Computed values

Formula  Space group  System  Theory  Remark  Volume [Å³/atom]  observed
EuPdCdCu  F-43m  -  SevenNet-0 (machine-learned potential)  -  21  -
GaAl₂Sb₃  Imm2  +0.75% [010] uniaxial strain  PBEsol  -  29  -
RuCoAl  Cmcm  under biaxial strain of +3% in the (001) plane  PBEsol  -  13  -
MgZn₄S₅  R3m  -  PBE  -  21  -
CdZnO₂  R3m  -  PBEsol  -  14  -
TaW2MoS8  Pmm2  -2% uniaxial strain along [100]  GFN1-xTB (tight binding)  -  17  -
HfSi₂O₆  C222  -  PBE  doubtful  18  -
B4 zinc monoxide  -  +1% [11̄00] uniaxial strain  LDA  -  11  unstrained ZnO (P63mc): volume = 11.80 Å³/atom (diffraction)
Ta₂NbW₂C₅  C2/m  -  PBEsol  -  11  -
La₂ZnTiO₆ (lanthanum zinc titanate)  Fm3̄m  -  SevenNet-0 (machine-learned potential)  -  12  La2ZnTiO6 (P21/c): volume = 12.33 Å³/atom (diffraction)
Co₄OsN₄  P4̄3m  -  PBEsol  -  10  -
zincblende beryllium monoxide  -  under biaxial strain of +0.8% in the (111) plane  PET-OMat-S (machine-learned potential)  -  7  unstrained BeO (P63mc): volume = 6.90 Å³/atom (diffraction)
Sn₂CSi₅  Cmm2  -2.25% [010] uniaxial strain  r2SCAN  -  20  -
HfTi₃TaN₅  R3m  -  PBE  -  10  -
In₂PAs  P3m1  -0.5% [0001] uniaxial strain  PET-OMat-S (machine-learned potential)  -  28  -
Ta2WMoP4  Pmm2  -  r2SCAN  -  15  -
TlCuTiN2  P-4m2  -  LDA  -  16  -
In₃GaAsSb₃  Cm  -1.5% [100] uniaxial strain  PBEsol  -  31  -
FeCr₂Se₄  C2/m  -  LDA  -  15  -
Ni₃Fe  R3̄m  -  PET-OMat-S (machine-learned potential)  -  11  Ni3Fe (Pm-3m): volume = 11.14 Å³/atom (diffraction)
KLaTi₂O₆  Pmm2  -  PBEsol  -  12  -
ZrC2O6  C222  at 1.5 GPa  PET-OMat-S+D3(BJ) (machine-learned potential)  -  12  -
KTaO₃ (potassium metatantalate)  Cmcm  -  PBE  -  21  KTaO3 (Pm-3m): volume = 12.69 Å³/atom (298 K, diffraction)
Cu₂ZnSiO₄  P3̄m1  -  PBEsol  -  11  -